Calculated properties

At the DFT (r2SCAN) level, AgZrZnSn [Pmmm] shows a N(E) within ~0.2 eV of EF of 0.320 states/eV per atom, a mean carrier speed at the Fermi energy of 6.835 10⁵ m/s, a direction-averaged Drude plasma frequency of 4.793 eV and a direction-averaged resistivity scaling figure of merit (ρ0λ) of 16.11 10⁻¹⁶ Ω m². According to DFT (LDA), titanium diselenide [P6_3mc, No. 186] has a N(E) within ~0.2 eV of EF of 0.363 states/eV per atom. According to hybrid DFT (HSE06), D03 trimanganese silicide (-1.2% [001] uniaxial strain) has a N(E) within ~0.2 eV of EF of 0.300 states/eV per atom, a DOS spin polarization near EF of -100 % and a maximum spin magnetic moment on a single atom of 1.318 Bohr magnetons. Measurements on unstrained Mn3Si (Fm-3m) find an ordered moment of 0.19 μB (single crystal, for Mn, single-crystal neutron diffraction). At the hybrid DFT (HSE06) level, Ni4PdMn [F-43m, No. 216] shows a N(E) within ~0.2 eV of EF of 0.437 states/eV per atom and a maximum spin magnetic moment on a single atom of 4.365 Bohr magnetons. At the r2SCAN-L level, Cd2SnPbGe2P2As2 [P1] shows a N(E) within ~0.2 eV of EF of 0.069 states/eV per atom. According to DFT (PBEsol), MoTi [Fd-3m, No. 227] has a N(E) within ~0.2 eV of EF of 1.539 states/eV per atom, a mean carrier speed at the Fermi energy of 3.928 10⁵ m/s, a direction-averaged Drude plasma frequency of 6.950 eV and a direction-averaged resistivity scaling figure of merit (ρ0λ) of 4.553 10⁻¹⁶ Ω m². According to DFT (PBEsol), PdZr2As3 [P-4m2, No. 115] has a N(E) within ~0.2 eV of EF of 0.406 states/eV per atom, a G_VRH of 43.48 GPa, a Hill-averaged Young's modulus of 117.7 GPa, a c11 of 187.2 GPa, a c12 of 125.3 GPa and a c13 of 95.56 GPa. At the hybrid DFT (HSE06) level, MgRhCu2 [I4/mmm] shows a N(E) within ~0.2 eV of EF of 0.379 states/eV per atom and a mean carrier speed at the Fermi energy of 6.373 10⁵ m/s. At the DFT (r2SCAN) level, Ni2SrAs2 [I4/mmm, No. 139] shows a N(E) within ~0.2 eV of EF of 0.618 states/eV per atom, a direction-averaged Drude plasma frequency of 4.424 eV, a basal-plane Drude plasma energy ħω_p of 4.927 eV, a c-axis Drude plasma frequency of 3.186 eV, a direction-averaged resistivity scaling figure of merit (ρ0λ) of 12.07 10⁻¹⁶ Ω m² and a basal-plane ρλ of 9.801 10⁻¹⁶ Ω m². According to HSEsol, PbZnTi2 [P4/mmm, No. 123] (in the unit cell of Ti2ZnGa) has a N(E) within ~0.2 eV of EF of 0.414 states/eV per atom and a mean carrier speed at the Fermi energy of 5.825 10⁵ m/s. According to DFT (r2SCAN), AgLaSi [I4_1md, No. 109] ((001) in-plane biaxial strain of -1.2%) has a N(E) within ~0.2 eV of EF of 0.636 states/eV per atom, an energy difference ΔE with respect to the unstrained lattice of 2.992 meV/atom and a mean in-plane normal stress in the tension-positive convention of -1.786 GPa. According to HISS+SOC, Sn2Ir2Mg [P-3m1, No. 164] (biaxially strained by +1.5% in the (11-20) plane, cell otherwise fixed) has a N(E) within ~0.2 eV of EF of 0.330 states/eV per atom, an energy difference ΔE with respect to the unstrained lattice of 9.453 meV/atom and a mean in-plane normal stress in the tension-positive convention of 5.219 GPa. According to DFT (PBEsol), Cu2AgIr [P4/mmm, No. 123] (pressure: 5 GPa) has a N(E) within ~0.2 eV of EF of 0.895 states/eV per atom and a mean carrier speed at the Fermi energy of 3.517 10⁵ m/s. According to hybrid DFT (HSE06), Ta2TiCN2 [P-3m1, No. 164] has a N(E) within ~0.2 eV of EF of 0.357 states/eV per atom, a G_VRH of 206.8 GPa, a Hill-averaged Young's modulus of 514.1 GPa, a c11 of 604.5 GPa, a c12 of 176.8 GPa and a c13 of 221.3 GPa. According to DFT (PBEsol), Al2Nb3ZrC2 [P3m1, No. 156] (remark: doubtful: the average over energy may be far from the value at the Fermi level itself, and can even change the other way) has a N(E) within ~0.2 eV of EF of 0.391 states/eV per atom. At the DFT (PBEsol) level, CuAg3 [I4/mmm, No. 139] shows a N(E) within ~0.2 eV of EF of 0.278 states/eV per atom, a mean carrier speed at the Fermi energy of 12.53 10⁵ m/s, a G_VRH of 32.95 GPa, a Hill-averaged Young's modulus of 91.02 GPa, a c11 of 146.0 GPa and a c12 of 124.2 GPa. At the DFT (r2SCAN) level, GaCu2CaSi [I4mm, No. 107] (in the unit cell of CaRh2GaSi) shows a N(E) within ~0.2 eV of EF of 0.398 states/eV per atom, a direction-averaged Drude plasma frequency of 6.104 eV, a basal-plane Drude plasma energy ħω_p of 5.637 eV, a c-axis Drude plasma frequency of 6.942 eV, a direction-averaged resistivity scaling figure of merit (ρ0λ) of 10.96 10⁻¹⁶ Ω m² and a basal-plane ρλ of 11.63 10⁻¹⁶ Ω m². According to hybrid DFT (HSE06), Zr2AgIn [Pmm2] has a N(E) within ~0.2 eV of EF of 0.580 states/eV per atom and a mean carrier speed at the Fermi energy of 4.089 10⁵ m/s. At the r2SCAN+SOC level, Ta2Nb2TiN5 [P3m1, No. 156] (in the unit cell of TiNb2Mo2N5) shows a N(E) within ~0.2 eV of EF of 0.259 states/eV per atom. At the vdW-DF3-opt1 level, InGa3PBi3 [Pmm2, No. 25] (in the unit cell of InGa3PSb3) shows a N(E) within ~0.2 eV of EF of 0.155 states/eV per atom. At the DFT (r2SCAN) level, PbSi2CGe2 [Imm2, No. 44] (in the unit cell of SnSi2CGe2) shows a N(E) within ~0.2 eV of EF of 0.204 states/eV per atom. At the LDA (VWN) level, Au2Cu2Mo [P-3m1, No. 164] shows a N(E) within ~0.2 eV of EF of 0.540 states/eV per atom. At the DFT (r2SCAN) level, W5Ta [P-3m1, No. 164] shows a N(E) within ~0.2 eV of EF of 0.323 states/eV per atom, a direction-averaged Drude plasma frequency of 6.881 eV, a basal-plane Drude plasma energy ħω_p of 7.008 eV, a c-axis Drude plasma frequency of 6.620 eV, a direction-averaged resistivity scaling figure of merit (ρ0λ) of 10.11 10⁻¹⁶ Ω m² and a basal-plane ρλ of 9.869 10⁻¹⁶ Ω m². According to hybrid DFT (HSE06), Nb3Al5As [C2] has a N(E) within ~0.2 eV of EF of 0.204 states/eV per atom, a G_VRH of 81.43 GPa, a Hill-averaged Young's modulus of 205.3 GPa, a Voigt-Reuss-Hill Poisson ratio ν_VRH of 0.261, an isotropic aggregate VP of 6.748 km s⁻¹ and a transverse elastic wave velocity in the polycrystal of 3.838 km s⁻¹. According to DFT (LDA), HgW8 [I4/mmm, No. 139] has a N(E) within ~0.2 eV of EF of 0.745 states/eV per atom. According to DFT (r2SCAN), WC-type molybdenum phosphide ((11-20) in-plane biaxial strain of -1.5%) has a N(E) within ~0.2 eV of EF of 0.381 states/eV per atom, a mean carrier speed at the Fermi energy of 6.287 10⁵ m/s, an energy difference ΔE with respect to the unstrained lattice of 9.879 meV/atom and a mean in-plane normal stress in the tension-positive convention of -7.445 GPa. At the hybrid DFT (HSE06) level, Lu2AsTe [R-3m, No. 166] shows a N(E) within ~0.2 eV of EF of 0.305 states/eV per atom and a mean carrier speed at the Fermi energy of 7.363 10⁵ m/s. According to rVV10, PtZrHfSe6 [P3m1, No. 156] has a N(E) within ~0.2 eV of EF of 0.098 states/eV per atom. According to DFT (PBEsol), VWSe2Te2 [P3m1] has a N(E) within ~0.2 eV of EF of 0.252 states/eV per atom, a DOS spin polarization near EF of -29.01 % and a maximum spin magnetic moment on a single atom of 1.066 Bohr magnetons. According to DFT (PBEsol), Sr2CaAl [P4/mmm] has a N(E) within ~0.2 eV of EF of 0.858 states/eV per atom, a mean carrier speed at the Fermi energy of 3.098 10⁵ m/s, a G_VRH of 14.14 GPa, a Hill-averaged Young's modulus of 34.56 GPa, a c11 of 40.31 GPa and a c12 of 8.22 GPa. At the hybrid DFT (HSE06) level, Pd3AgCu2 [P-3m1] (+2.4% shear strain between [11-20] and [0001]) shows a N(E) within ~0.2 eV of EF of 0.318 states/eV per atom, an energy difference ΔE with respect to the unstrained lattice of 1.095 meV/atom and a τ_shear of 1.046 GPa. According to DFT (PBEsol), CaScCu2Si2 [P-3m1] has a N(E) within ~0.2 eV of EF of 0.404 states/eV per atom, a G_VRH of 56.53 GPa, a Hill-averaged Young's modulus of 138.6 GPa, a c11 of 209.2 GPa, a c12 of 43.50 GPa and a c13 of 48.55 GPa.